Calculated properties

| crystal | space group | system | theory | average volume per atom [Å^3/atom] | experiment |
|---|---|---|---|---|---|
| HfNb5MoN7 | I4mm | - | r2SCAN | 10.8 | - |
| palladium selenide PdSe₂ | No. 14 | -1% (010) biaxial strain | rVV10 | 22.4 | unstrained PdSe2 (Pbca): volume 21.20 Å³/atom (diffraction) |
| zirconium platinum cobalt silicide Zr₂PtCo₃Si₄ | No. 115 | - | r2SCAN | 13.9 | - |
| GaAl₅P₅As | No. 156 | -2.4% (0001) biaxial strain | GFN1-xTB (tight binding) | 20.9 | - |
| Pd-Sn compound Pd₂Sn | No. 36 | - | HSEsol | 16.6 | - |
| lanthanum bismuth indium oxide LaBiIn₂O₆ | No. 187 | - | SevenNet-l3i5 (machine-learned potential) | 15.9 | - |
| Sr₃Ge₂O₇ | No. 139 | uniaxial strain ε = +3% along [110] | rigid-ion Morse (force field) | 12.6 | - |
| GeAsSe | No. 52 | uniaxial strain ε = +4.5% along [100] | PET-MAD-S 1.6+D3(BJ) (machine-learned potential) | 26.0 | unstrained GeAsSe (Pnna): volume 24.94 Å³/atom (diffraction) |
| In₆AlAs₆P | No. 160 | -2% (0001) biaxial strain | HSE06 | 26.4 | - |
| Lu-Ir-Al compound LuIrAl | No. 189 | - | LDA | 17.5 | - |
| magnesium zirconium nitride MgZr₃N | No. 221 | - | AM05 | 18.0 | - |
| V-Mn-Al compound VMnAl₂ | No. 123 | +1.5% (001) biaxial strain | SevenNet-0 (machine-learned potential) | 14.0 | - |
| Ir-Ni compound IrNi₅ | No. 189 | +0.75% (0001) biaxial strain | MACE-MPA-0 (machine-learned potential) | 11.7 | - |
| Ru-Pt-Pd-Ni compound Ru₃PtPdNi₇ | No. 69 | - | PET-OMat-S (machine-learned potential) | 12.4 | - |
| barium yttrium carbide Ba₅YC₆ | No. 12 | uniaxial strain ε = -1.5% along [010] | PBEsol | 22.3 | - |
| Sr-Mg-Ga-Sn compound Sr₂Mg₃GaSn₄ | No. 115 | - | r2SCAN | 27.6 | - |